FePt3Mg2 in P4/mmm | HSE12s | cell volume per atom 15.2 Å³ per atom
beta-ZrSi in Cmcm, +2.25% uniaxial strain along [100], other dimensions held | DFT-PBEsol | N(E) within ~0.2 eV of EF 0.276 states/eV per atom | average band velocity magnitude at EF 4.627 10⁵ m/s | E_strained − E_unstrained 6.158 meV atom⁻¹ | applied uniaxial stress (σ > 0 for tension) 5.041 GPa
GaAlP2 in C2/m | PBEsol+D3 | cell volume per atom 20.6 Å³ per atom
tetragonal BaSr3S4 (barium strontium sulfide) in P4/mmm | AM05 (remark: without LO-TO splitting) | highest-frequency Γ mode without LO–TO splitting 252 cm-1
orthorhombic CdZnSe2 (cadmium zinc selenide) in Pna2_1 | DFT-HSE06 | theoretical Eg (direct) 1.916 eV; vs observed: CdZnSe2 (alloy, F-43m): band gap = 2.1 eV (experimental value quoted from Adachi's 2009 compilation)
hexagonal Sc3Sb2Te in P6_3/mmc | DFT-r2SCAN | E_f -1.24 eV per atom
cubic V6AgAu intermetallic in Pm-3 | DFT-r2SCAN | density 8.912 g/cm^3 | mean nearest-neighbour (NN) spacing 2.480 Å | unit-cell parameter a 4.845 Å | average distance from the V site to its 14 nearest neighbors 2.815 Å
Ti6IrCo in I4/mmm, +4.5% shear strain between [110] and [001] | MACE-MPA-0 (machine-learned potential) | E_strained − E_unstrained 7.320 meV atom⁻¹ | τ 3.354 GPa
hexagonal CaAgBi intermetallic in P6_3mc, under an applied pressure of 6 GPa | r2SCAN+SOC | cell volume per atom 24.1 Å³ per atom
RbCaSbBr6 in P-31m | DFT-PBEsol | cell volume per atom 37.1 Å³ per atom
hexagonal Mg2In2O5 (magnesium indium oxide) in P6_3/mmc | DFT-PBEsol | cell volume per atom 13.0 Å³ per atom
cubic NiHf intermetallic in Pm-3m, at the lattice parameters of NiTi | DFT-r2SCAN | theoretical energy band gap 0.00 eV